We ran DFT (r2SCAN) on Au$_{2}$CdS$_{3}$SeSi (space group Cm, No. 8) and found that its directionally averaged hole effective mass (harmonic mean) is 0.433 mₑ and its 50th-percentile optical transition energy is 5.057 eV. We ran SevenNet-l3i5 (machine-learned potential) on As$_{3}$Ga$_{4}$In$_{3}$P$_{4}$ (space group R3m, No. 160) (-4.5% (0001) biaxial strain, out-of-plane dimension fixed) and found that its strain-induced change in total energy is 45.22 meV per atom and its mean biaxial stress (tension positive) is -7.136 GPa. We ran PET-OMat-S (machine-learned potential) on CuHgSSe (space group P3m1, No. 156) and found that its ΔH$_{f}$ is -0.10 eV/atom. When MgNOY (space group Pca2$_{1}$, No. 29) (lattice fixed to that of MgLaNO) is calculated with hybrid DFT (HSE06), the calculated energy gap is 3.20 eV. We ran HISS on Co$_{4}$FeMn$_{4}$Pt (space group P4mm, No. 99) and found that its net magnetic moment μ is 2.71 μ_B/atom. When Al$_{5}$GaNi$_{6}$ (space group Cmmm, No. 65) is calculated with DFT (PBEsol) (remark: without LO-TO splitting), the maximum zone-center phonon frequency (no LO-TO splitting) is 371 cm-1. When Cd$_{3}$Hg$_{2}$Te$_{6}$Zn (space group P3m1, No. 156) is calculated with MACE-MPA-0 (machine-learned potential), the C44 is 10.86 GPa, the ν$_{VRH}$ is 0.335, the polycrystalline longitudinal sound velocity is 2.920 km s⁻¹, the polycrystalline shear wave velocity is 1.455 km s⁻¹ and the Debye temperature (elastic) is 147.7 K. We ran DFT (PBEsol) on PbSnO3 (space group I4/mcm) (-1.5% biaxial strain in the (001) plane) and found that its mean atomic volume is 13.3 Å^3/atom. Experiment gives unstrained PbSnO3 (Fd-3m) a volume of 15.39 Å³/atom (diffraction). We ran rSCAN on Mo$_{4}$Nb$_{2}$Ti$_{3}$ (space group P$\bar{3}$m1, No. 164) and found that its average DOS within approximately ±0.2 eV of the Fermi level is 1.028 states/eV per atom. We ran MS-PBEl on CdMgSi$_{4}$Y$_{6}$ (space group P4/mmm, No. 123) and found that its calculated energy gap is 0.00 eV. We ran GAM on Bi2TeO6 (space group Cmce) (-3% biaxial strain in the (100) plane) and found that its calculated energy gap is 1.52 eV. When In3PtAu2 (space group P4/mmm) is calculated with DFT (r2SCAN), the mean atomic volume is 19.4 Å^3/atom. We ran DFT (PBE) on Ba$_{3}$Ge$_{16}$Ni$_{4}$ (space group I4/mmm, No. 139) and found that its mean atomic volume is 20.3 Å^3/atom. We ran DFT (r2SCAN) on O$_{4}$WZn (space group Pnc2, No. 30) and found that its relative energy E$_{rel}$ (reference: P2/c ordering) is 62.54 meV per atom. We ran hybrid DFT (HSE06) on S$_{6}$Ta$_{3}$Tl$_{2}$ (space group R32, No. 155) and found that its average DOS within approximately ±0.4 eV of the Fermi level is 0.208 states/eV per atom. We ran mBEEF on Ca$_{2}$N$_{2}$Ni (space group I4/mmm, No. 139) ([001]–[110] shear strain: +2.4%) and found that its largest local spin magnetic moment μ$_{spin}$ is 1.103 μ_B.